First-principles data

compound  space group  system  observed  method  remark  result
Al<sub>3</sub>InAs<sub>3</sub>Sb  P3m1, no. 156  (11-20) slab, 8.3-Å-thick slab  -  N12-SX  -  calculated smallest direct gap 2.021 eV
ZnMg<sub>2</sub>S<sub>2</sub>Se  Cmc2<sub>1</sub>, no. 36  (100) slab, 6.0-Å-thick slab  -  r2SCAN+D4  -  calculated smallest direct gap 3.364 eV
half-Heusler NiTiGe  F-43m, no. 216  -  -  DFT-HSE06  -  calculated smallest direct gap 1.855 eV
GaIn<sub>4</sub>P<sub>4</sub>As  Imm2, no. 44  (010) slab, 4.1-Å-thick slab  -  AM05  -  calculated smallest direct gap 1.400 eV
zinc silicate (Zn<sub>2</sub>SiO<sub>4</sub>)  I-42m, no. 121  -  Zn2SiO4 (willemite, R-3): band gap 5.4 eV  DFT-HSE06  -  calculated smallest direct gap 5.155 eV
RhBr3  C2/m  -  -  HISS  -  calculated smallest direct gap 3.461 eV
iridium trifluoride (IrF<sub>3</sub>)  R-3c, no. 167  (11-20) slab, 12.4-Å-thick slab  -  HISS+SOC  -  calculated smallest direct gap 3.297 eV
Mo<sub>5</sub>S<sub>7</sub>SeTe<sub>2</sub>  Cm, no. 8  -  -  r2SCAN+D3(BJ)  -  calculated smallest direct gap 1.440 eV
NaMgCuF6  P312  (11-20) surface, 5.1 Å film  -  DFT-HSE06  doubtful: the run may have ended in a false, metastable or unconverged electronic or spin state  calculated smallest direct gap 2.529 eV; maximum local spin moment 0.069 Bohr magnetons
PbKP  P6<sub>3</sub>mc, no. 186  (11-20) slab, 4.1-Å-thick slab  -  DFT-PBEsol  -  calculated smallest direct gap 0.913 eV
Ga<sub>2</sub>Mg<sub>2</sub>S<sub>5</sub>  P-3m1, no. 164  two-dimensional structure, thickness of 2 layers  -  HISS  -  calculated smallest direct gap 3.011 eV; hole effective mass (harmonic mean over directions) 0.580 m₀
RhAsP  P21/c  (010) surface, 11.8 Å film  -  DFT-HSE06  -  calculated smallest direct gap 0.506 eV
BiMgO<sub>3</sub>  R-3, no. 148  (11-20) slab, 8.4-Å-thick slab  -  DFT-HSE06  -  calculated smallest direct gap 2.316 eV
ordered MoS<sub>0.5</sub>Te<sub>1.5</sub>  C2/m, no. 12  two-dimensional structure, thickness of 2 layers  -  HLE17  -  calculated smallest direct gap 1.022 eV
MgCaSrP<sub>2</sub>  Cmc2<sub>1</sub>, no. 36  -  -  DFT-HSE06  -  calculated smallest direct gap 2.109 eV
InAgP<sub>2</sub>Se<sub>6</sub>  P-31c, no. 163  -  -  GW (G0W0@r2SCAN)  -  calculated smallest direct gap 1.751 eV
TiPt<sub>3</sub>TeSe<sub>7</sub>  Cm, no. 8  two-dimensional structure, thickness of 2 layers  -  TASK  -  calculated smallest direct gap 0.748 eV
anti-CdCl2-type caesium oxide  -  -  smallest direct gap 2.2 eV (powder, 4.2 K, optical absorption)  PBE0@PBE  -  calculated smallest direct gap 3.567 eV
cesium lead tribromide (CsPbBr<sub>3</sub>)  Cmcm, no. 63  (100) slab, 4.5-Å-thick slab  -  DFT-HSE06  -  calculated smallest direct gap 3.865 eV
CuHg2BS4  I-4  (100) surface, 13.6 Å film  -  HSE12+SOC  -  calculated smallest direct gap 1.744 eV
AlIrZrMg  F-43m, no. 216  -  -  HSEsol  -  calculated smallest direct gap 1.984 eV; hole effective mass (harmonic mean over directions) 0.562 m₀
WRaF<sub>6</sub>  R-3m, no. 166  (11-20) slab, 3.8-Å-thick slab  -  DFT-HSE06  doubtful  calculated smallest direct gap 1.344 eV
Tl<sub>2</sub>SrO<sub>2</sub>  R-3m, no. 166  two-dimensional structure, thickness of 2 layers  -  HISS  -  calculated smallest direct gap 2.968 eV
ordered Mg<sub>0.5</sub>Zn<sub>0.5</sub>S  P3m1, no. 156  (11-20) slab, 7.8-Å-thick slab  -  HSE12  -  calculated smallest direct gap 4.443 eV
AlSc<sub>2</sub>N<sub>3</sub>  P2<sub>1</sub>/m, no. 11  -  -  DFT-PBEsol  -  calculated smallest direct gap 0.337 eV
o-silicon diphosphide  Pnma, no. 62  two-dimensional structure, 1L  bulk SiP2 (orthorhombic layered, Pnma): smallest direct gap 2.26 eV (polarisation-resolved reflectance contrast)  HSE06+D3(BJ)  -  calculated smallest direct gap 2.219 eV; hole effective mass (harmonic mean over directions) 1.274 m₀
magnesium metavanadate (MgV<sub>2</sub>O<sub>6</sub>)  C2/c, no. 15  (001) slab, 10.8-Å-thick slab  -  DFT-HSE06  -  calculated smallest direct gap 4.500 eV
CaHgO2  P63/mmc  (11-20) surface, 7.1 Å film  -  DFT (LDA)  -  calculated smallest direct gap 2.084 eV
Sc2InN3  Cmcm  (001) surface, 6.8 Å film  -  HSEsol  -  calculated smallest direct gap 2.506 eV
Zn<sub>2</sub>HgSSe<sub>2</sub>  I-4m2, no. 119  -  -  DFT-r2SCAN  -  calculated smallest direct gap 0.848 eV
perovskite IrSrO<sub>3</sub>  Pnma, no. 62  (001) slab, 11.0-Å-thick slab  -  MS1  doubtful: the gap is so narrow that the bands may be crossed or inverted  calculated smallest direct gap 0.091 eV
Rb2PdCl3I  Amm2  (110) surface, 8.2 Å film  -  sX-LDA  -  calculated smallest direct gap 2.302 eV